DFT results

When CuAlSnSe4 (I-4, No. 82) ((001)-plane biaxial strain: -2%) is calculated with HSE, the mean atomic volume is 25 Å³/atom.
We ran PET-OMAD-S (machine-learned potential) on α-cristobalite SiO2 (P4_32_12, No. 96) and found that its elastic constant C44 is 67.70 GPa, its Hill-averaged Poisson ratio is -0.286, its longitudinal sound speed in the polycrystalline material is 5.233 km s⁻¹, its transverse elastic wave velocity in the polycrystal is 4.091 km s⁻¹ and its elastic Debye temperature θ_D is 528.2 K. As measured, it has a C44 of 67.2 GPa (single crystal, Brillouin scattering), a Poisson's ratio of -0.164 (Hill average of Brillouin-scattering elastic constants) and a Debye temperature of 475 K (cristobalite, low-temperature limit). As measured, SiO2 (P3121) has a transverse speed of sound of 4.09 km/s (295 K, Voigt-Reuss-Hill average of measured elastic constants). As measured, SiO2 (amorphous) has a longitudinal speed of sound of 5900 m/s, or 5.9 km/s (silica glass).